Calculated properties

In4AlAsSb4 (R3m) by r²SCAN → ΔE$_f$ -0.24 eV/atom
Fe$_5$Ti (F-43m, No. 216), external pressure of 5 GPa by OFR2 → near-Fermi-level density of states (DOS, window half-width ≈ 0.2 eV) 0.789 states/eV per atom, electron spin polarization in an energy window around E$_F$ -25.13 %, highest spin magnetic moment among all atomic sites 2.888 Bohr magnetons
tetragonal yttrium dicarbide (I4/mmm, No. 139) by GGA-PBEsol → volume per atom 13.5 Å³ per atom; vs experiment: volume 13.95 Å³/atom (diffraction)
Cd$_2$AgTlF$_4$Cl$_2$ (I4mm, No. 107), external pressure of 1 GPa by PET-OMat-S (machine-learned potential) (remark: doubtful: it relaxed to a cell whose proportions differ from the given one's by over 8%) → volume per atom 21.4 Å³ per atom